DFT results

formula & symmetry & system & theory & remark & result & measured \\
\hline
LiCrGe2O6 & C2/c & - & r2SCAN+U & - & calculated E$_g$ of the Li-free host 0.49 eV & - \\
cubic CsNbF$_6$ & Fm$\bar{3}$m & - & r²SCAN & - & V/N 29.9 Å^3/atom & CsNbF6 (R-3): volume 18.22 Å³/atom (diffraction) \\
hexagonal FeIr$_3$ & P6$_3$/mmc & - & r2SCAN with spin-orbit coupling in second variation & - & orbital moment m$_L$ of the most magnetic atom calculated with r²SCAN 0.087 μ_B & - \\
monoclinic NbOI$_3$ & C2 & - & r2SCAN+D4 & - & calculated band-gap energy 1.02 eV & - \\
Nb2O2F3 & C2/c & - & PBE & - & formation energy from the elements -2.75 eV/atom & - \\
orthorhombic LuSI & Pmmn & - & r2SCAN+rVV10 & - & calculated band-gap energy 2.83 eV & - \\
orthorhombic Na$_5$Fe$_4$O$_9$ & Imm2 & - & r2SCAN+U & - & ρ 3.21 g/cm³; decomposition energy (negative if stable) 113 meV atom⁻¹ & - \\
orthorhombic KCaBr$_3$ & Pnma & - & r2SCAN+rVV10 & - & ρ 3.27 g/cm³; decomposition energy (negative if stable) 9 meV atom⁻¹; energy of cohesion 3.71 eV/atom & - \\
Li2CrF4 & P4/mcc & - & r2SCAN+U & - & V/N 14.2 Å^3/atom & - \\
tetragonal BeMn$_2$Si$_2$O$_7$ & P$\bar{4}$2$_1$m & - & r2SCAN+U+rVV10 & - & V/N 10.4 Å^3/atom & - \\
tetragonal Mo$_5$Si$_3$ & - & - & PBE & - & ρ 8.12 g/cm³; decomposition energy (negative if stable) -28 meV atom⁻¹; energy of cohesion 6.05 eV/atom; DOS(E$_F$) 0.55 per eV per atom & density 8.14 g/cm³ (X-ray) \\
monoclinic NaAgF$_4$ & C2/m & - & G0W0 with spin-orbit coupling & - & calculated band-gap energy 5.08 eV & - \\
Sn2SiO4 & C2/c & - & r2SCAN+U & - & calculated minimum direct band gap 2.82 eV & - \\
monoclinic CsLaSnSe$_4$ & P2$_1$ & - & HSE06 & - & calculated band-gap energy 2.57 eV & - \\
trigonal La$_2$CBr$_2$ & P$\bar{3}$m1 & compare: mixture & RPBE against the same mixture & - & RPBE energy relative to the mixture of competing phases 116 meV atom⁻¹ & - \\
hexagonal WReC & P6$_3$/mmc & - & r²SCAN & - & bulk modulus K 367 GPa & - \\
orthorhombic UHfTe$_3$ & Cmcm & - & PBE & - & V/N 29.4 Å^3/atom & - \\
tetragonal CsBaBi & P4/nmm & - & r2SCAN+rVV10 & - & rigidity modulus 5 GPa; Young's modulus (Y) 13 GPa & - \\
monoclinic KMn$_2$FeS$_4$ & P2/c & - & r²SCAN & the magnetic order is undecided & largest site-resolved magnetic moment 3.92 μ_B; μ_0M_s 0.00 T & - \\
orthorhombic NiMnFeO$_4$ & Imma & - & r2SCAN+U & - & net magnetic moment μ 0.14 μB per atom & - \\
Rb2In3Br9 & P-3m1 & - & r2SCAN+rVV10 & - & formation energy from the elements -1.25 eV/atom & - \\
CaFe2O4-type NaCr$_2$O$_4$ & - & - & r2SCAN+U+rVV10 & - & ρ 4.69 g/cm³; decomposition energy (negative if stable) 0 meV atom⁻¹; DOS(E$_F$) 0.20 per eV per atom & - \\
spinel Li$_2$MnCl$_4$ & - & - & r2SCAN+U+rVV10 & - & net magnetic moment μ 0.00 μB per atom & - \\
rhombohedral Cs$_2$LiAl$_3$F$_{12}$ & R$\bar{3}$m & - & r2SCAN0 & - & calculated band-gap energy 11.10 eV & - \\
monoclinic ordered BiI$_{1.5}$Cl$_{1.5}$ & C2/c & - & r2SCAN+rVV10 & - & ρ 4.96 g/cm³; energy of cohesion 2.52 eV/atom & - \\
rhombohedral SiOS & R$\bar{3}$ & - & HSE06 & - & calculated band-gap energy 5.26 eV & - \\
hexagonal TiAgZn & P6$_3$/mmc & - & PBEsol & - & formation energy from the elements -0.10 eV/atom & - \\
CsSmMnSe3 & Cmcm & - & PBEsol+DMFT at 600 K & 4f levels left out & share of the density of states projected onto magnetic ions at the poorer edge of that gap 23 % & - \\
tetragonal MoCrBH & P4/mbm & - & r²SCAN & - & formation energy from the elements -0.12 eV/atom & - \\
TiFeCoGa & F-43m & - & r²SCAN & - & ρ 8.09 g/cm³; decomposition energy (negative if stable) 33 meV atom⁻¹; energy of cohesion 4.58 eV/atom & - \\
monoclinic CoWO4·H2O & C2/m, no. 12 & - & r2SCAN+U & - & minimum of the donor d character at the valence band edge and the acceptor d character at the conduction band edge 71 % & - \\
BeMoN2 & R3m & - & HSE06 & - & calculated band-gap energy 1.75 eV & - \\